First-principles data

PW91 predicts that orthorhombic WHfO5 (Pmn21) (remark: doubtful: it includes the strain energy of another functional's geometry) has an enthalpy of formation of -2.66 eV atom⁻¹. PBE+D3(BJ) predicts that Re2S2SeTe (P3m1) has an enthalpy of formation of -0.15 eV atom⁻¹. DFT (PBEsol) predicts that rhombohedral WLi8O6 (R-3) (under biaxial strain of +3% in the (0001) plane) has a volume per atom of 8.8 Å³ per atom. DFT (PBE) gives B2 AlNi (Pm-3m) (-2.4% strain along [001], no Poisson relaxation) a softest optical mode frequency at q = 0 (negative if unstable) of 302.7 cm^-1. DFT (PBEsol) gives orthorhombic ordered GeS0.125Te0.875 (Pmmm) (remark: doubtful: the gap is so narrow that the bands may be crossed or inverted) a calculated band-gap energy of 0.06 eV. r2SCAN meta-GGA gives tetragonal Cu3Ba2LuO6 (P4/mmm) (uniaxial strain ∥ [001]: +0.8%) a strain averaged over the two transverse directions of -0.104 %. DFT (PBE) gives Li2NbAsO6 (R-3) a softest optical mode frequency at q = 0 (negative if unstable) of 53.01 cm^-1. Measurements on Ge (diamond type, Fd-3m) find a highest zone-centre phonon of 301 cm⁻¹ (Raman scattering). GFN1-xTB (tight binding) predicts that 4H-Ge (P63/mmc) (remark: without LO-TO splitting) has a maximum zone-center phonon frequency (no LO-TO splitting) of 228 cm^-1. PET-MAD-S 1.6+D3(BJ) (machine-learned potential) gives monoclinic ordered Sc0.75In0.25N (C2/c) an enthalpy of formation of -1.73 eV atom⁻¹. Measurements on LiBF4 (P3121) find a volume of 12.67 Å³/atom (200 K, diffraction). DFT (PBEsol) predicts that LiBF4 (Cmcm) has a volume per atom of 11.0 Å³ per atom. DFT (PBEsol) predicts that Hf2TiCrN4 (P2/m) (+1.5% biaxial strain in the (100) plane) has a density of states N(E) averaged over approximately EF ± 0.2 eV of 0.436 states/eV per atom, a spin polarisation of the electronic states near the Fermi level of -8.71 % and a largest atomic spin magnetic moment of 1.538 μ_B. r2SCAN meta-GGA predicts that SrCaRu2O6 (I-42m) (-2.4% biaxial strain in the (001) plane) has a lattice strain perpendicular to the (001) planes of 1.950 %. DFT (PBE) predicts that trigonal ordered Hf0.5Ti0.5N (P-3m1) has a mass density of 9.474 g/cm^3, a mean NN distance of 2.217 Å, a lattice parameter a of 3.078 Å, a unit-cell parameter c of 5.432 Å and a mean distance between the titanium site and the 6 closest atoms of 2.197 Å. PET-MAD-S 1.6 (machine-learned potential) predicts that BaSr2Nb3O9 (P4/mmm) (-1.5% biaxial strain in the (001) plane) has a volume per atom of 13.1 Å³ per atom. DFT (PBEsol) gives Pd4S5F3 (Imm2) (at 6 GPa) a volume per atom of 15.5 Å³ per atom. r2SCAN meta-GGA predicts that tetragonal Ti2PbSrO6 (P4/mmm) (remark: doubtful) has a mh* (harmonic average over directions) of 1.410 m_e.